{"formula": "La3Ni2N3P2", "sg": "#139", "xc": "SevenNet-0 (machine-learned potential)", "V/N [Å³ per atom]": 15.3}
{"formula": "MgCd3Zn2Se6", "sg": "#8", "xc": "PBEsol", "V/N [Å³ per atom]": 25.9}
{"formula": "In4Se3S", "sg": "#10", "xc": "PET-OMAD-S+D3(BJ) (machine-learned potential)", "V/N [Å³ per atom]": 26.8}
{"formula": "ScAgSnS4", "sg": "#74", "xc": "TPSSh", "V/N [Å³ per atom]": 22.4}
{"formula": "HfSnSe4", "sg": "#2", "xc": "rVV10", "remark": "doubtful: it relaxed to a cell whose proportions differ from the given one's by over 8%", "V/N [Å³ per atom]": 27.0}
{"formula": "MgZr3Ir2NiAlGa", "sg": "#6", "xc": "SevenNet-0 (machine-learned potential)", "V/N [Å³ per atom]": 17.5}
{"formula": "Mg2PbS3", "sg": "#164", "xc": "PET-OMat-S (machine-learned potential)", "V/N [Å³ per atom]": 20.8}
{"formula": "Sr4NbSb3O14", "sg": "Cm", "xc": "r2SCAN", "V/N [Å³ per atom]": 14.0}
{"formula": "SbAs3P12", "sg": "R3m", "xc": "rev-vdW-DF2", "V/N [Å³ per atom]": 20.5}
{"formula": "In2O3", "sg": "C2/m", "measured": "In2O3 (R-3c): volume 12.61 Å³/atom (diffraction)", "xc": "PBEsol", "V/N [Å³ per atom]": 12.3}
{"formula": "CuAgSb2S4", "sg": "#31", "xc": "PBEsol", "V/N [Å³ per atom]": 21.2}
{"formula": "YZn2Al2", "sg": "#69", "xc": "r2SCAN", "V/N [Å³ per atom]": 18.1}
{"formula": "VRuTe3", "sg": "#148", "xc": "PBEsol", "V/N [Å³ per atom]": 22.4}
{"formula": "SiGe", "sg": "C2", "xc": "r2SCAN", "V/N [Å³ per atom]": 21.4}
{"formula": "Au2Sn3", "sg": "#167", "xc": "PET-OMat-S (machine-learned potential)", "V/N [Å³ per atom]": 25.9}
{"formula": "Ga3AlSb3As", "sg": "#38", "xc": "PBEsol", "V/N [Å³ per atom]": 27.3}